Calculated properties

crystal; space group; system; method; remark; result; lab value
ScZrSnC (scandium zirconium tin carbide); P6₃mc; -; PBEsol; -; bulk modulus 119 GPa; -
Zr-Cu compound ZrCu₅; P6/mmm; Hf on the Zr site, sublattice concentration 1/6; PBEsol; -; substitution energy 0.15 eV; -
AlGaLu₂Se₂Te₆Zn₂; P1; -; SevenNet-l3i5 (machine-learned potential); -; bulk modulus 27 GPa; -
La3RhAu; Cmcm; (110) surface, 11.7 Å film; PBEsol; -; density of states within about 0.2 eV of the Fermi level 1.113 states/eV per atom; -
zinc(II) sulfate; Pnma; As on the O site (site 2 of 3), 3.12% As-doped; r²SCAN; -; "net spin moment of the cell 1 μB; largest spin moment on one atom 0.423 μB"; -
In2GaAlSe6; C2/c; -; PBEsol; -; "hole mass (harmonic mean over directions) 1.161 m_e; shear modulus (Hill average) 14.49 GPa; Young's modulus (Hill average) 37.13 GPa; Poisson's ratio (Hill average) 0.281; longitudinal speed of sound in a polycrystal 3.031 km/s"; -
Fe-Co-Pd compound FeCoPd₄; P4/mmm; -; PET-OMat-S (machine-learned potential); -; lowest optical phonon at the zone centre (negative if imaginary) 76.24 cm⁻¹; -
TaNbMo4P6; P-6m2; neutral Mo vacancy (site 1 of 2), 48-atom cell, from the pure elements; PBEsol; doubtful; defect formation energy 2.93 eV; -
Ag-Al compound Ag₂Al₃; R3̄m; (101̄1) surface plane, t_film = 10.2 Å; r²SCAN; -; work function 4.27 eV; -
Sr2AgGa3; Fmmm; Al substituting for Ga (site 1 of 2), 1 in 18; r²SCAN; -; substitution energy 0.45 eV; -
monoclinic yttrium orthoniobate; -; Ge on the O site (4-fold site), sublattice concentration 1/16; r2SCAN0; -; "computed widest gap near the Fermi level 2.470 eV; computed gap between filled and empty levels 2.234 eV"; undoped YNbO4 (monoclinic fergusonite, C2/c): band gap = 4.55 eV (powder, UV-vis diffuse reflectance)
CuGeIrS₄; Imma; neutral Cu monovacancy, 28-site supercell; HSE06; -; "computed widest gap near the Fermi level 1.358 eV; computed gap between filled and empty levels 0.000 eV"; -
Ni-Ag-Cu compound NiAgCu₆; Pm; neutral Ag monovacancy, 32-site supercell; r²SCAN; -; "mean outward shift of the defect site's first shell of neighbours -0.062 Å; largest shift of a host atom 0.130 Å"; -
Sc-Cu-Al compound Sc₃Cu₂Al₇; C2/m; neutral Al monovacancy (6-fold site), 36-site supercell; PBEsol; -; density of states within about 0.4 eV of the Fermi level 0.489 states/eV per atom; -
Ca₃Ir₂Ge₄ (calcium iridium germanide); C2/m; -; PBEsol; -; "lattice constant a 10.88 Å; lattice constant b 4.299 Å; lattice constant c 8.127 Å"; -
CoPd3; P4/mmm; (110) surface, 7.6 Å film; PBEsol; -; net moment 0.75 μB per atom; -
Ba₂H₂Se(101̄1) surface; P3̄m1; t_film = 6.9 Å; r²SCAN; -; surface energy 0.72 J/m²; -
Pd₄Ge (palladium germanide); Cmmm; (100) surface plane, t_film = 6.0 Å; r²SCAN; doubtful; density of states within about 0.2 eV of the Fermi level 0.472 states/eV per atom; -
Mo-W-Pt compound MoW₃Pt₈; Immm; -; r²SCAN; -; mean distance from W to its 14 nearest neighbours 2.871 Å; -
Hg₂SSe; P3m1; neutral Hg monovacancy (next to 1 S and 3 Se), supercell size: 36 atoms, reference: pure elements; PBEsol; -; defect formation energy 1.92 eV; -
AuBa₂ClO₂; R3̄m; neutral O monovacancy, supercell size: 42 atoms, reference: pure elements; PBEsol; -; defect formation energy 3.66 eV; -
cadmium diiodide; -; Ag on the Cd site in a sheet, sublattice concentration 1/16; r2SCAN+rVV10; -; "net spin moment of the cell 1 μB; largest spin moment on one atom 0.175 μB"; -
Hf₃Si₂ (hafnium silicide); P4/mbm; (100) surface plane, t_film = 14.0 Å; BEEF-vdW; -; work function 4.06 eV; -
V-Ir-Zn compound VIr₂Zn; P4/mmm; (110) surface plane, t_film = 5.9 Å; HSEsol; -; work function 5.09 eV; -